formula, symmetry, method, computed band gap [eV], measured
Cs2PdC2, P-3m1, HSE06 hybrid DFT, 2.59, -
KLiMgCl4, I-4, DD-r²SCANH, 8.92, -
ordered LuSn1.5Ge0.5, I41md, r2SCAN meta-GGA, 0.00, -
K2PaF7, C2/c, r²SCAN+rVV10, 4.63, -
Li3CaMnN3, R-3, r²SCAN+rVV10, 1.45, "band gap 1.19 eV (powder, diffuse reflectance)"
Mn2Ni2N, P4/mmm, r2SCAN meta-GGA, 0.00, -
Fe3GaO6, Pna21, r2SCAN meta-GGA, 1.29, -
tetragonal LaOCl, -, DFT (PBE), 4.07, -